RPBE run on Ag3VO4 (C2/c) finished: atomic volume = 18 Å^3/atom; vs observed: volume = 14.58 Å³/atom (100 K, diffraction)
HSE06+D3 run on B1 NaBr finished: atomic volume = 25 Å^3/atom; vs observed: volume = 26.65 Å³/atom (305 K, diffraction)
r2SCAN+D4 run on Rb2AgVS4 (Fddd) finished: atomic volume = 28 Å^3/atom; vs observed: volume = 28.16 Å³/atom (diffraction)
r2SCAN0 run on D022 TaPd3 (I4/mmm) finished: atomic volume = 15 Å^3/atom; vs observed: volume = 15.01 Å³/atom (diffraction)
BEEF-vdW run on CuHg(SeO3)2 (P21/c) finished: atomic volume = 16 Å^3/atom; vs observed: volume = 14.51 Å³/atom (293 K, diffraction)
PBE run on Hf2Au (I4/mmm) finished: atomic volume = 21 Å^3/atom; vs observed: volume = 20.19 Å³/atom (diffraction)
HSE06 run on Os2Si3 (Pbcn) finished: atomic volume = 14 Å^3/atom; vs observed: volume = 13.74 Å³/atom (diffraction)
rev-vdW-DF2 run on Bi12SiO20 (I23) finished: atomic volume = 16 Å^3/atom; vs observed: volume = 15.63 Å³/atom (diffraction)
rev-vdW-DF2 run on K2Cd(CN)4 (Fd-3m) finished: atomic volume = 24 Å^3/atom; vs observed: volume = 24.06 Å³/atom (diffraction)
r2SCAN0 run on EuIr2Si2 (I4/mmm) finished: atomic volume = 17 Å^3/atom; vs observed: volume = 16.78 Å³/atom (diffraction)
r2SCAN+rVV10 run on L21 Ni2TaAl finished: atomic volume = 13 Å^3/atom
PBE+D3 run on CaAl4O7 (C2/c) finished: atomic volume = 13 Å^3/atom; vs observed: volume = 12.40 Å³/atom (diffraction)